Simulation summary

Ba₄BiTe₂Br [I4/mmm]
functional: DFT (r2SCAN)
second-order elastic constant C13: 8.47 GPa
second-order elastic constant C33: 57.03 GPa
second-order elastic constant C44: 10.61 GPa
Poisson's ratio ν_H in the Hill approximation: 0.253
isotropic aggregate V_P: 3.066 km s⁻¹
aggregate shear-wave velocity V_S: 1.764 km s⁻¹

PbSi₄C₅ [Cm]
functional: DFT (r2SCAN)
electron effective mass m*: 0.31 m_0

MoAu5 [P2/m]
functional: SevenNet-l3i5 (machine-learned potential)
K_0: 140 GPa

Pu2C3-type yttrium sesquicarbide
functional: DFT (r2SCAN)
length of lattice vector a: 8.243 Å
density: 5.072 g cm⁻³
average nearest-neighbor distance ⟨d_NN⟩: 1.803 Å
shortest Y nearest-neighbour distance: 2.509 Å
longest Y–neighbour distance in the first coordination sphere: 2.817 Å
experiment: a = 8.234 Å, density 5.09 g/cm³ (Pu2C3 type, X-ray density; prepared at 70 kbar, 1300 C, X-ray diffraction)

PbGe₃C [Imm2]
functional: DFT (r2SCAN)
electronic density of states near the Fermi level (within about 0.2 eV): 0.205 states/eV per atom

SiSn [P4122], +3.6% shear strain between [100] and [001]
functional: DFT (r2SCAN)
average nearest-neighbor distance ⟨d_NN⟩: 2.515 Å
shortest Sn nearest-neighbour distance: 2.595 Å
longest Sn–neighbour distance in the first coordination sphere: 2.762 Å

gold (Au) [Cmcm]
functional: BEEF-vdW
aggregate shear-wave velocity V_S: 1.095 km s⁻¹
Debye temperature from elastic constants: 139.2 K
experiment: Au (Fm-3m): Debye temperature 164 K (calorimetric); Au (phase not stated): transverse speed of sound 1.2 km/s (from measured elastic properties)

ordered Ga₀.₂₅Al₀.₇₅Sb₀.₂₅As₀.₇₅ [P3m1]
functional: DFT-PBEsol
remark: without LO-TO splitting
highest-frequency Γ mode without LO–TO splitting: 366 cm⁻¹

CuAlTe2 [Pmn21]
functional: SevenNet-0 (machine-learned potential)
V/N: 28.1 Å³/atom

Ba5As2OSe [P4/mmm]
functional: WC
remark: doubtful: it includes the strain energy of another functional's geometry
formation energy from the elements: -1.58 eV per atom

HgInGa4Se8 [P-42m]
functional: r²SCAN+rVV10
electronic density of states near the Fermi level (within about 0.4 eV): 0.275 states/eV per atom

Ta₂Ga₃ [P1̄]
functional: DFT (r2SCAN)
density: 11.63 g cm⁻³
average nearest-neighbor distance ⟨d_NN⟩: 2.714 Å
length of lattice vector a: 3.647 Å
lattice constant b: 5.018 Å
lattice parameter c: 5.134 Å
⟨d_NN⟩ (Ta site, 9-fold coordination): 2.798 Å